{"compound": "ZrV₂O₅", "space_group": "Cmcm", "method": "r2SCAN+U", "calculated band gap Eg [eV]": 1.44}
{"compound": "Mn₂O₂(BO₃)", "space_group": "Cmcm", "method": "DFT-HSE06", "calculated band gap Eg [eV]": 0.00}
{"compound": "SiO₂", "space_group": "C2/m", "method": "an optimally tuned hybrid", "calculated band gap Eg [eV]": 9.72, "experiment": "SiO2 (hexagonal, P3121): band gap = 8.9 eV (direct)"}
{"compound": "BaCuTeF", "space_group": "P4/nmm", "method": "DFT-HSE06", "calculated band gap Eg [eV]": 1.94, "experiment": "band gap = 2.3 eV (298 K, bulk sample)"}
{"compound": "Ag₂TaXeF₁₁", "space_group": "P1", "method": "DFT-HSE06", "calculated band gap Eg [eV]": 2.73}
{"compound": "Sn₂VO₃(BO₃)", "space_group": "P1", "method": "r2SCAN+rVV10", "calculated band gap Eg [eV]": 1.12}
{"compound": "AuSb₂Xe₂F₁₂", "space_group": "P1̄", "method": "DFT-HSE06", "calculated band gap Eg [eV]": 2.13}
{"compound": "MnSiN₂", "space_group": "Pna2₁", "method": "DFT-HSE06", "calculated band gap Eg [eV]": 3.87, "experiment": "band gap = 3.5 eV (powder, diffuse reflectance)"}